zinc-blende InAs (space group F-43m) (+2% uniaxial strain along [001]) was studied in PBE+D3(BJ)+SOC, where its average volume per atom equals 29.3 Å3/atom. Experimentally, unstrained InAs (F-43m) has a volume of 27.79 Å³/atom (diffraction).